Calculated properties

| Formula | Space group | System | expt. | Theory | Remark | Result |
|---|---|---|---|---|---|---|
| Ca2AuGa intermetallic | Fm-3m | gallium-site silicon, substitution level 1/8 | - | r2SCAN meta-GGA | - | unit cell dimension a 7.247 Å; average distance from the impurity site to the 8 nearest atoms 3.089 Å; relative change in volume per atom -0.285 % |
| scheelite-type BaMoO4 | I41/a | molybdenum-site cobalt, substitution level 1/4 | BaMoO4 (I41/a): optical gap = 4.43 eV (at an unstated temperature, by optical absorption, on a single crystal) | r2SCAN meta-GGA | doubtful | calculated maximum gap around the Fermi energy 1.319 eV |
| titanium zinc nitride Ti3ZnN | P63/mmc | (10-10) slab, slab thickness = 9.8 Å | - | r2SCAN meta-GGA | - | density of states within about 0.2 eV of the Fermi energy 0.783 states/eV per atom |
| calcium yttrium selenide CaY2Se4 | P2/m | neutral calcium self-interstitial, periodic cell with 28 atoms | - | mBEEF | - | calculated maximum gap around the Fermi energy 1.924 eV; calculated ε(lowest unoccupied) − ε(highest occupied) 0.000 eV |